According to HSE06, NaSr3NbO6 [R-3c] has a computed band gap of 5.0 eV.
At the r2SCAN+U+rVV10 level, rhombohedral TiGeO3 [R-3] shows a shear modulus of 29 GPa and a Young's modulus of 73 GPa.
According to r2SCANh, trigonal ordered ZnGe0.875Si0.125TeO6 [P312] has a computed band gap of 3.9 eV.
According to r2SCAN, rhombohedral triiron aluminide (Fe3Al) [R-3m] has a computed band gap of 0.0 eV. In the lab, Fe3Al (Fm-3m) shows a band gap of 0 eV (metallic, no gap).
At the r2SCAN+rVV10 level, Pb3Te2Br2 [R-3m] shows a bulk modulus of 25 GPa.
According to DD-r2SCANH with spin-orbit coupling, monoclinic CaGa4O7 (calcium gallium oxide) [C2/c] has an excess of the least direct gap over the band gap by DD-r2SCANH of 0.00 eV.
According to r2SCAN, the (130) surface of orthorhombic La2Pt3GaSi4 (lanthanum platinum gallium silicide) [Ibam] has a work function of 3.8 eV.
At the HSE06 level, Y2HfO5 [Pnma] shows a net moment of 0.0 μB/atom.
At the r2SCAN level, trigonal LiCePd2As2 (lithium cerium palladium arsenide) [P-3m1] shows a volume of 18 Å³/atom.
At the r2SCAN level, monoclinic Ho3CO2 [C2/c] shows a volume of 14 Å³/atom.
At the r2SCAN level, orthorhombic calcium plumbate (Ca2PbO4) [Pbam] shows an electronic permittivity by r2SCAN of 4.28.
At the r2SCAN level, rhombohedral Hf4C3 (hafnium carbide) [R-3m] shows an elongation of the equilibrium shape of 1, a flatness of the equilibrium shape of 1.237, a share of the equilibrium shape on its main form of face of 46 %, a mean surface energy of the equilibrium shape of 1.98 J/m² and a formation energy of a 5 nm particle of -0.705 eV per atom.
According to r2SCAN+rVV10, mohite (dicopper tin trisulfide) has a shear modulus of 29 GPa and a Young's modulus of 77 GPa.
According to r2SCAN+rVV10, LaIr2B2 [Fddd] has a net moment of 0.0 μB/atom.
At the r2SCAN+rVV10 level, the (210) surface of C15 YFe2 [Fd-3m] shows a work function of 3.2 eV.
According to r2SCAN, the (10-17) surface of Li4CdO3 [R-3m] has a surface energy of 0.8 J/m2.
According to HSE06, monoclinic Sm2MnRhO6 (samarium manganese rhodium oxide) [P21/c] has an energy of formation of -2.5 eV/atom.
According to G0W0 with spin-orbit coupling, cubic magnesium telluride (MgTe) [F-43m] has a computed band gap of 4.1 eV. When it is measured, the band gap is 3.5 eV (quoted in the Experimental column of Table 1).
According to r2SCAN, rhombohedral CdAlAsS [R3m] has a volume of 24 Å³/atom.
According to r2SCAN, the (111) surface of orthorhombic Tb2Ni2In intermetallic [Cmmm] (slab: large) has an adsorption energy of Cl by r2SCAN of -2.54 eV, an adsorption energy of OH by r2SCAN of -2.03 eV and an adsorption energy of Cl less that of OH by r2SCAN of -0.514 eV.
At the HSEsol level, SrCd15Zn8Se16S8 [P1] shows a volume of 25 Å³/atom.
At the r2SCAN level, the neutral zinc vacancy (V_Zn) in monoclinic Nd4Au5Zn3 intermetallic [Pm] (remark: 4f moments left out) shows a change of the net moment by a vacancy of 0.00 μB.
According to r2SCAN+rVV10, the (110) surface of cubic perovskite barium cerate (remark: may be polar) has a surface energy of 2.5 J/m2.
At the HSE06 level, layered perovskite lanthanum dititanate [P21] shows a computed least direct gap of 4.50 eV and a computed band gap with spin-orbit coupling of 4.48 eV. Measurements on it find an optical gap of 4.05 eV (from a Tauc plot, at an unstated temperature, by diffuse reflectance, on a powder) and a band gap of 3.8 eV (monoclinic perovskite).